Simulation summary

compound  space group  theory  volume per atom [Å3/atom]  experiment
InN  F-43m  RPBE  16.8  InN (P63mc): volume = 15.39 Å³/atom (diffraction)